Computed values

formula, symmetry, case, observed, functional, remark, result
ordered In0.5Ga0.5As (11-20) surface, #156, film thickness 6.2 Å, -, BLYP, -, electron affinity (EA) 4.00 eV
Cd2HgSSe2 (100) surface, #44, film thickness 8.5 Å, -, PBE+D3(BJ), -, electron affinity (EA) 4.51 eV
NaTl-type LiZn (111) surface, #227, film thickness 3.6 Å, -, DFT (PBE), -, surface energy per unit area 0.56 J m⁻²
Zr6AlSn, Pm-3, "neutral Zr vacancy, 32-atom cell, from the pure elements", -, DFT (PBEsol), -, E_form 1.99 eV
ordered KCl0.6Br0.4 (11-20) surface, #166, film thickness 4.5 Å, -, DFT (PBEsol), -, mean NN distance 2.984 angstrom; slab thickness between the outermost nuclei 2.484 angstrom; minimum distance between any two atoms 2.948 angstrom
Cu5Ag3, #139, -, -, EAM (force field), doubtful: the cell and its end members may not have kept one structure, mixing energy relative to Ag and Cu in the Fm-3m structure 110.1 meV atom⁻¹
anti-K2NiF4-type Sr4Sb2O (100) surface, -, film thickness 9.9 Å, -, HSE06@PBE, -, valence band maximum below the vacuum level 3.14 eV
Na3SbO3, I-43m, -, -, HSE06@PBE, -, calculated width of the largest electronic gap close to E_F 4.069 eV; calculated gap between the highest occupied and lowest unoccupied levels 4.069 eV
hexagonal close-packed nickel, -, -, Ni (Fm-3m): volume = 10.94 Å³/atom (diffraction), EAM (force field), -, mean atomic volume 10.7 Å³ per atom
ScTaRu2, #225, -, -, DFT-LDA, -, density of states at the Fermi level 0.115 states/eV per atom
W9Ge6Si10Sb2, #12, widely separated impurity pair, -, DFT (PBE), -, density of states within about 0.4 eV of the Fermi energy 0.251 states/eV per atom; defect pairing energy (negative when pairing is favourable) -0.146 eV
SrGaGeH, #156, -, -, r2SCAN meta-GGA, -, mean atomic volume 19.2 Å³ per atom